First-principles data

trigonal ordered AlAs0.5Sb0.5 in P3m1, under 0.5 GPa pressure
functional: M06-2X
calculated smallest valence-to-conduction band gap at the same k-point: 2.998 eV

trigonal HfSSe in P-3m1
functional: sX-LDA
calculated smallest valence-to-conduction band gap at the same k-point: 1.911 eV

tetragonal CaMoSe4 in I41/a
functional: evGW@r2SCAN
calculated smallest valence-to-conduction band gap at the same k-point: 1.314 eV

monoclinic Ba2Bi2O2Te3 in C2/m
functional: r²SCAN
calculated smallest valence-to-conduction band gap at the same k-point: 1.565 eV

rhombohedral PbB2SiO6 in R-3, lattice parameters set to PbB2GeO6 values
functional: HSE
calculated smallest valence-to-conduction band gap at the same k-point: 5.885 eV

cubic NaBaYWO6 in F-43m
functional: DD-PBE0
calculated smallest valence-to-conduction band gap at the same k-point: 4.345 eV

trigonal ordered In0.5Ga0.5P in P3m1, under 1.5 GPa pressure
functional: r²SCAN
calculated smallest valence-to-conduction band gap at the same k-point: 1.112 eV
experiment: In0.5Ga0.5P (alloy, F-43m) at ambient pressure: band gap 1.9 eV (295 K)

2H-SnS2 in P-3m1, -3% strain applied along the [1-100] axis
functional: HSE06+D3(BJ)
calculated smallest valence-to-conduction band gap at the same k-point: 2.753 eV
experiment: unstrained SnS2 (CdI2 type (C6), P-3m1): smallest direct gap 2.88 eV (direct transition, optical absorption)

rhombohedral GaAl3P2Sb2 in R3m, [11-20], [1-100] shear strain component = +1.2%
functional: r²SCAN
remark: doubtful: the gap is so narrow that the bands may be crossed or inverted
calculated smallest valence-to-conduction band gap at the same k-point: 0.083 eV

monoclinic Sc2InAlN4 in P2/m
functional: mBJ
calculated smallest valence-to-conduction band gap at the same k-point: 2.402 eV

RbInO2 in R-3m
functional: TASK
calculated smallest valence-to-conduction band gap at the same k-point: 4.038 eV

Ba2YAg5S6 in C2/m, -0.5% biaxial strain in the (010) plane
functional: r2SCAN0
calculated smallest valence-to-conduction band gap at the same k-point: 3.190 eV

orthorhombic ordered Cs0.5Rb0.5Te in Pmc21, (001) plane strained biaxially by +2%, remaining dimensions unchanged
functional: GGA-PBEsol
calculated smallest valence-to-conduction band gap at the same k-point: 1.116 eV

triclinic AlPS3Se in P1, (001) plane strained biaxially by +1.6%, remaining dimensions unchanged
functional: HSE
calculated smallest valence-to-conduction band gap at the same k-point: 3.260 eV

trigonal InScAl6N8 in P3m1
functional: HISS
calculated smallest valence-to-conduction band gap at the same k-point: 3.259 eV

SO3 in Pnna
functional: DSH
calculated smallest valence-to-conduction band gap at the same k-point: 5.847 eV

cubic ordered In0.25Ga0.75N in P-43m, -1% strain applied along the [110] axis
functional: r2SCAN+rVV10
calculated smallest valence-to-conduction band gap at the same k-point: 1.292 eV
experiment: In0.25Ga0.75N (alloy, wurtzite, P63mc): band gap 2.71 eV (film, spectroscopic ellipsometry)

monoclinic In2O3 in C2/m
functional: GGA-PBEsol
calculated smallest valence-to-conduction band gap at the same k-point: 0.681 eV
experiment: In2O3 (Ia-3): band gap 2.61 eV

orthorhombic MgLuNO in Pmma
functional: HSE
calculated smallest valence-to-conduction band gap at the same k-point: 2.478 eV

rhombohedral Ga2AlB2As5 in R3m
functional: r²SCAN
calculated smallest valence-to-conduction band gap at the same k-point: 0.433 eV

monoclinic LaWN3 in P21/m
functional: HSE
calculated smallest valence-to-conduction band gap at the same k-point: 2.708 eV
experiment: LaWN3 (R3c): smallest direct gap 2.2 eV (powder)

A-type Y2O3 in P-3m1, at 8 GPa
functional: HSE12+SOC
calculated smallest valence-to-conduction band gap at the same k-point: 6.871 eV
experiment: Y2O3 (cubic, Ia-3) at ambient pressure: band gap 5.6 eV

In2Al3As5 in I-4m2, on the lattice of Ga2Al3As5
functional: r²SCAN
calculated smallest valence-to-conduction band gap at the same k-point: 1.500 eV

rhombohedral Sr3Bi2Se6 in R-3m
functional: HISS
calculated smallest valence-to-conduction band gap at the same k-point: 1.457 eV

cubic ordered Hg0.75Cd0.25S in P-43m
functional: HSE
calculated smallest valence-to-conduction band gap at the same k-point: 0.811 eV

rhombohedral Ge5SSe3Te in R3m
functional: GW (G0W0@r2SCAN)
calculated smallest valence-to-conduction band gap at the same k-point: 0.714 eV

rhombohedral Mg2PI in R3m
functional: HSE
calculated smallest valence-to-conduction band gap at the same k-point: 2.591 eV

tetragonal BeMgSi2P4 in I-4
functional: DD-PBE0+SOC
calculated smallest valence-to-conduction band gap at the same k-point: 1.915 eV

orthorhombic Mg2TaN3 in Cmc21
functional: r2SCAN+SOC
calculated smallest valence-to-conduction band gap at the same k-point: 3.515 eV

orthorhombic Sr2CdSb2 in Cmc21, -0.5% strain applied along the [001] axis
functional: HSE
calculated smallest valence-to-conduction band gap at the same k-point: 1.277 eV
elastic strain energy: 0.068 meV per atom
uniaxial stress (tension positive): -0.126 GPa

orthorhombic GaAl2N3 in Immm, (010)-plane biaxial strain: -0.75%
functional: vdW-DF3-opt1
calculated smallest valence-to-conduction band gap at the same k-point: 2.880 eV
experiment: GaAl2N3 (alloy, P63mc): band gap 4.87 eV (film, optical transmittance and reflectance)

cubic CuNbF6 in Fm-3m
functional: PBE0
calculated smallest valence-to-conduction band gap at the same k-point: 3.082 eV